SmMn2Sn2 [I4/mmm] by HSE06 -> V/N 25.6 Å³/atom
Ni2Pd2CoMn [P2/m] by r2SCAN -> V/N 12.7 Å³/atom
NbAu5 [Cmmm], +1% biaxial strain in the (001) plane by r²SCAN+SOC -> V/N 17.6 Å³/atom
ordered ZnSn0.5Si0.5Sb2 [I-4] by optPBE-vdW -> V/N 31.0 Å³/atom
RhSrBaGe [R3m], (0001) plane strained biaxially by -3% by SG4 -> V/N 32.4 Å³/atom
Sn2AgSb3 [Cm] by PBEsol -> V/N 33.4 Å³/atom
Li5Ge [R32] by optB88-vdW -> V/N 16.2 Å³/atom
NaNCO [R3m], (0001) plane strained biaxially by -2.4% by PBEsol -> V/N 13.7 Å³/atom [measured: unstrained NaNCO (R3m): volume 13.93 Å³/atom (diffraction)]
tetragonal TiMg2O4 by rigid-ion Morse (force field) -> V/N 11.0 Å³/atom
Pd4Nb3Si4 [Immm] by MS-PBEl -> V/N 15.1 Å³/atom
ordered In0.375Ga0.625Se0.625S0.375 [P3m1], (0001) plane strained biaxially by -0.75% by rev-vdW-DF2 -> V/N 25.2 Å³/atom
ZrAg2MgSe4 [I-4], (001) plane strained biaxially by +3.6% by PBEsol -> V/N 26.8 Å³/atom